Simulation summary

| Compound | Theory | Volume per atom [Å^3/atom] | experiment |
|---|---|---|---|
| tetragonal TbPO$_4$ | AM05 | 12.1 | volume = 12.13 Å³/atom (diffraction) |